{"formula": "Pd5Se4", "sg": "I4/m", "xc": "r2SCAN", "volume [Å3/atom]": 18.6}
{"formula": "monoclinic Cu₂SiS₃", "xc": "r²SCANh", "magnetic moment per atom [μB per atom]": 0.00}
{"formula": "MgCdSn₂P₄", "sg": "I4̄", "xc": "HSE06", "theoretical direct gap Eg^dir [eV]": 1.72}
{"formula": "spinel Lu₂MnS₄", "xc": "r2SCAN", "shear modulus μ [GPa]": 29, "modulus of elasticity [GPa]": 76}
{"formula": "InAl₂P₃", "sg": "Cc", "xc": "AMSET without the carriers' screening of phonons (r²SCAN's bands fitted to HSE06's, with spin-orbit coupling)", "polar optical phonon (POP) fraction of intrinsic electron scattering at 900 K [%]": 90, "ratio of the maximum n-type power factor along the best axis to the worst-axis power factor at the same carrier concentration (AMSET, 900 K)": 1.4, "n-type PF_max at 900 K (AMSET, best axis) [μW/(cm K²)]": 34.0, "n-type electrical conductivity from AMSET at a carrier density of 10¹⁹ cm⁻³ and T = 900 K [S/cm]": 62, "electron drift mobility μ computed using AMSET at a carrier density of 10¹⁹ cm⁻³ and 900 K [cm² V⁻¹ s⁻¹]": 39}
{"formula": "CaZrN₂", "sg": "R3̄m", "xc": "a photodiode's simulation (drift-diffusion, with HSE06's gap and carriers and r²SCAN's spectrum)", "bandwidth × quantum efficiency [GHz]": 0.00}
{"formula": "Ag₂GeTe₂Se", "sg": "Cmc2₁", "xc": "HSE06+D3", "volume [Å3/atom]": 27.9}
{"formula": "NaBaLaWO6", "sg": "Pnnn", "xc": "r2SCAN", "volume [Å3/atom]": 15.1}
{"formula": "hexagonal GdInO₃", "xc": "r2SCAN", "EFM − E_min (minimum over collinear and non-collinear orders) [meV per magnetic atom]": 3}
{"formula": "lacunar spinel GaTa₄Se₈", "lab value": "volume = 21.37 Å³/atom (293 K, diffraction)", "xc": "r2SCAN", "volume [Å3/atom]": 21.9}
{"formula": "Eu₂AsCl", "sg": "R3̄m", "xc": "r2SCAN", "shear modulus μ [GPa]": 24, "modulus of elasticity [GPa]": 58}
{"formula": "AgGaTeSe", "sg": "I212121", "xc": "Boltzmann equation in r²SCAN+rVV10", "proportion of κL due to wave-like phonon tunnelling at 300 K (Boltzmann equation, r2SCAN) [%]": 20.31, "lattice thermal conductivity anisotropy ratio κ_max/κ_min at 300 K (BTE, r2SCAN)": 1.11, "smallest principal value of the lattice thermal conductivity tensor at 300 K from the Boltzmann transport equation with r²SCAN [W/m-K]": 0.58, "mean fractional phonon linewidth at T = 300 K from r²SCAN Boltzmann transport calculations [%]": 5.84, "average κL at 300 K (BTE, r2SCAN) [W/m-K]": 0.60}